DFT results

Within PBE0, a neutral S vacancy in LuNaSSe (space group I41md) (32-atom cell) is found to have a calculated width of the largest electronic gap close to EF of 1.899 eV and a calculated E_LUMO − E_HOMO of 1.171 eV. Within GGA-PBEsol, the point defect Mo_As in lutetium arsenate (LuAsO₄) (space group I4₁/amd) (1 out of 8) is found to have a calculated width of the largest electronic gap close to EF of 3.610 eV and a calculated E_LUMO − E_HOMO of 0.000 eV. VBrCl (space group Cm) was studied in PBE0, where its calculated width of the largest electronic gap close to EF equals 4.741 eV, its calculated E_LUMO − E_HOMO equals 4.741 eV and its maximum atom-resolved spin moment equals 2.461 Bohr magnetons. Within PBE0, the point defect V_O⁰ (site 3 of 3) in strontium orthotitanate (Sr₂TiO₄) (space group Immm) (35-atom supercell at -0.75% (100) epitaxial strain) (remark: doubtful: the moment doesn't fit the electron count, so bands are partly filled on this k-mesh) is found to have a calculated width of the largest electronic gap close to EF of 2.722 eV, a calculated E_LUMO − E_HOMO of 0.000 eV, a total magnetic moment per cell of 1.5 Bohr magnetons and a maximum atom-resolved spin moment of 0.119 Bohr magnetons. In the lab, Sr2TiO4 (I4/mmm) shows an optical gap of 3.46 eV (from a Tauc plot for an indirect gap, at an unstated temperature, by diffuse reflectance, on a powder). Within GGA-PBEsol, Sn₃GeO₈ (space group Cmmm) is found to have a calculated width of the largest electronic gap close to EF of 0.847 eV and a calculated E_LUMO − E_HOMO of 0.847 eV. Within AM05, the point defect V_Mn⁰ in rutile manganese(II) fluoride (space group P4₂/mnm) (periodic cell with 24 atoms) (remark: doubtful: the moment doesn't fit the electron count, so bands are partly filled on this k-mesh) is found to have a calculated width of the largest electronic gap close to EF of 0.909 eV and a calculated E_LUMO − E_HOMO of 0.000 eV. In experiments on undoped MnF2 (rutile, P42/mnm), the band gap is 9.0 eV. Within B3LYP, the point defect V_O⁰ (site 1 of 4) in Mg₄HfTiO₈ (space group P222₁) (periodic cell with 28 atoms) is found to have a calculated width of the largest electronic gap close to EF of 3.153 eV and a calculated E_LUMO − E_HOMO of 2.026 eV. 4H-silicon carbide was studied in GGA-PBEsol, where its calculated width of the largest electronic gap close to EF equals 2.107 eV and its calculated E_LUMO − E_HOMO equals 2.107 eV. When it is measured, the band gap is 3.26 eV (4H, below 5 K). Within r²SCAN+D4, the point defect Cu_Mg (site 3 of 3) in Mg₂ZnO₃ (space group P3̄m1) (1 out of 16) is found to have a calculated width of the largest electronic gap close to EF of 1.770 eV and a calculated E_LUMO − E_HOMO of 0.000 eV. A neutral O interstitial in alpha-AgGaO2 (space group R-3m) (28-atom cell) was studied in HSE06@PBE, where its calculated width of the largest electronic gap close to EF equals 1.325 eV, its calculated E_LUMO − E_HOMO equals 1.325 eV, its total magnetic moment per cell equals 1.998 Bohr magnetons and its maximum atom-resolved spin moment equals 0.418 Bohr magnetons. In the lab, undoped AgGaO2 (α, delafossite, R-3m) shows a band gap of 2.38 eV. The point defect V_Al⁰ (next to 1 As and 3 P) in Al₅P₄As (space group Cm) (periodic cell with 30 atoms) was studied in GGA-PBEsol (remark: doubtful: it relaxed to a cell whose proportions differ from the given one's by over 8%), where its calculated width of the largest electronic gap close to EF equals 0.905 eV and its calculated E_LUMO − E_HOMO equals 0.000 eV. Within PBE0@PBE, the point defect Sn_Si⁰ in Sn₃SiC₄ (space group P4̄3m) (periodic cell with 32 atoms) is found to have a calculated width of the largest electronic gap close to EF of 2.866 eV and a calculated E_LUMO − E_HOMO of 2.866 eV. Within optB88-vdW, the point defect P_O (site 3 of 3) in BST50 (BaSrTi₂O₆) (space group Amm2) (doped with 8.33% phosphorus) is found to have a calculated width of the largest electronic gap close to EF of 0.392 eV and a calculated E_LUMO − E_HOMO of 0.000 eV. Measurements on BaSrTi2O6 (alloy, Pm-3m) find a band gap of 3.46 eV (film, optical absorption edge). Within GGA-PBE, the point defect V_Ta⁰ in TaNbO₅ (space group Pm) (periodic cell with 28 atoms) (remark: doubtful: the moment doesn't fit the electron count, so bands are partly filled on this k-mesh) is found to have a calculated width of the largest electronic gap close to EF of 1.223 eV and a calculated E_LUMO − E_HOMO of 0.000 eV. Within HSE03, the point defect S_Mo⁰ (next to 6 S) in W₂Mo₂S₇Se (space group Pm) (periodic cell with 24 atoms) is found to have a calculated width of the largest electronic gap close to EF of 0.483 eV and a calculated E_LUMO − E_HOMO of 0.264 eV. The point defect Sb_Ge in Sn₂GeSiO₈ (space group P2) (1 out of 4) was studied in GGA-PBEsol, where its calculated width of the largest electronic gap close to EF equals 1.639 eV and its calculated E_LUMO − E_HOMO equals 0.000 eV.